Computed values

InSe (indium monoselenide) (space group R3m), 2D sheet, number of layers: 3 / PBEsol+D3(BJ) / theoretical bandgap energy: 0.8 eV; vs experiment: InSe (layered, R3m): optical gap = 1.73 eV (few layers, 3 layers, 8 K, photoluminescence)
Al4GeO8(001) slab (space group C2/m), 22.7 Å thin film / DFT-r2SCAN / theoretical bandgap energy: 2.8 eV
ordered InBr0.5I0.5 (space group Amm2), 2D sheet, number of layers: 3 / r2SCAN+rVV10 / theoretical bandgap energy: 1.5 eV
Sc8YGaN10 (space group P2/m) / WC (remark: doubtful: the gap is so narrow that the bands may be crossed or inverted) / theoretical bandgap energy: 0.1 eV